In2TeS [Pmn21] by HSE06 → calculated smallest direct gap 1.675 eV
alpha-stannous selenide, sheet, 4 layers by rev-vdW-DF2 → electron affinity 3.9 eV; vs observed: SnSe (orthorhombic (GeS-type, Pnma)): electron affinity = 4.03 eV ((100) face, photoemission plus optical absorption)
YInGa4Al2N8 [Cm] by RPBE → hole mass (harmonic mean over directions) 2.261 m_e
InScN<sub>2</sub> (11-20) [#156], 3.5 Å film by PBEsol → mean distance to the nearest neighbour 2.019 Å, distance between the film's outermost nuclei 2.090 Å, shortest distance between two atoms 1.996 Å
strontium disilicide (SrSi<sub>2</sub>), (11-20) film, about 10 Å thick, with Ba for the outermost Sr by PBEsol (remark: doubtful) → density of states within about 0.2 eV of the Fermi level 0.273 states/eV per atom
hafnium digermanide (HfGe<sub>2</sub>), (001) film, about 9 Å thick by SCAN → work function 4.3 eV
o-zirconium ruthenium phosphide (001), 3.6 Å film by r2SCAN+rVV10 → work function 3.3 eV
Hg3Zn3S5Se [P3m1], B substituting for Zn (site 3 of 3), 1 in 9 by LDA (remark: doubtful: the moment doesn't fit the electron count, so bands are partly filled on this k-mesh) → net spin moment of the cell 0.524 μB, largest spin moment on one atom 0.046 μB
Hf2TiVO8 [Pm], Ta substituting for Hf (site 1 of 2), 1 in 4 by r2SCAN+rVV10 (remark: doubtful: it includes the strain energy of another functional's geometry) → substitution energy 2.0 eV
B1 strontium monotelluride (110), 11.9 Å film by SCAN → ionization energy 4.2 eV
VCo<sub>2</sub>NiSi<sub>2</sub> (010) [#11], 3.5 Å film by PBE → density of states within about 0.2 eV of the Fermi level 0.884 states/eV per atom
ZnSnCTe [#160] by PET-MAD-S 1.6 (machine-learned potential) → volume 21 Å³/atom
silicon(IV) oxide (SiO<sub>2</sub>) [#82], (110)-oriented surface, 6.3 Å film by PBE0@PBE → calculated band gap 6.1 eV; vs observed: bulk SiO2 (quartz, P3121): band gap = 9.0 eV (approximate)
Pt5Ga3 [Cmmm], Zn substituting for Ga (next to 2 Ga and 10 Pt), 1 in 12 by vdW-DF-cx → density of states within about 0.4 eV of the Fermi level 0.282 states/eV per atom
chalcopyrite CuInS2 [I-42d], (110) surface, 7.9 Å film by PBE → ionization energy 5.1 eV; vs observed: CuInS2 (I-42d): ionisation energy = 5.05 eV
rocksalt magnesium selenide (001), 5.4 Å film by r2SCAN → surface energy 0.3 J/m2
L11 NiCu [R-3m], (10-10) surface, 5.0 Å film by r2SCAN → work function 4.7 eV
Y<sub>4</sub>Ni<sub>3</sub>PtSb<sub>4</sub> [#215] by PBE → bulk modulus 92 GPa
Ge4SSe2Te [Pm], neutral S-on-Se antisite (site 1 of 2), 32-atom cell, from the pure elements by rev-vdW-DF2 → defect formation energy -0.2 eV
AgPt<sub>3</sub>Au<sub>2</sub> (100) [#5], 9.3 Å film by PBEsol → surface energy 1.4 J/m2
SiC<sub>3</sub>O<sub>8</sub> [#5] by PBEsol → hole mass (harmonic mean over directions) 1.787 m_e, shear modulus (Hill average) 90.51 GPa, Young's modulus (Hill average) 202.9 GPa, highest zone-centre vibration of the computed cell 1231 cm⁻¹, energy of mixing from SiO2 and CO2 in the P41212 structure 30.75 meV/atom, Poisson's ratio (Hill average) 0.121
Ga<sub>3</sub>As<sub>2</sub>Sb (010) [#44], 18.5 Å film by PBEsol → ionization energy 4.5 eV
Al2PAs [R3m], (11-20) surface, 4.0 Å film by revPBE+D3(BJ) → ionization energy 5.8 eV
NbIrSi (001) [#62], 14.5 Å film by revPBE (remark: doubtful: it includes the strain energy of another functional's geometry) → surface energy 2.8 J/m2
W<sub>2</sub>S<sub>3</sub>Se [#8] by PBE+D3(BJ) → mean spacing of the layers 6.130 Å
CuPt-ordered InAlP<sub>2</sub> (11-20), 8.0 Å film by PBE → ionization energy 5.5 eV
m-hafnium(IV) oxide, F atom occupying an O lattice site (F<sub>O</sub>) (4-fold site), 12.5% F by HSE06@PBE → calculated widest gap near the Fermi level 4.543 eV, calculated gap between filled and empty levels 0.880 eV, net spin moment of the cell 1 μB, largest spin moment on one atom 0.183 μB; vs observed: undoped HfO2 (monoclinic, P21/c): band gap = 5.7 eV
GaAl<sub>2</sub>Sb<sub>3</sub> [#8], Se atom occupying a Sb lattice site (Se<sub>Sb</sub>) (next to 2 Al and 2 Ga), 1 in 15 by PBE → lattice constant a 7.607 Å, lattice constant b 13.18 Å, lattice constant c 4.421 Å, mean distance from the doped site to its 4 nearest neighbours 2.652 Å, change in volume per atom 0.184 %
aluminium nitride (AlN), (11-20) film, about 8 Å thick by PBE → electron affinity 3.0 eV
Sn<sub>3</sub>MgO<sub>4</sub> [#38] by PBE+D3(BJ) → hole mass (harmonic mean over directions) 0.884 m_e
CuAlTe2 [I-42d], (110) surface, 4.2 Å film by HSE06 → electron affinity 3.5 eV
InAlO<sub>3</sub> [#155], Sn atom occupying an In lattice site (Sn<sub>In</sub>), 25% Sn by LDA → calculated widest gap near the Fermi level 2.080 eV, calculated gap between filled and empty levels 0.000 eV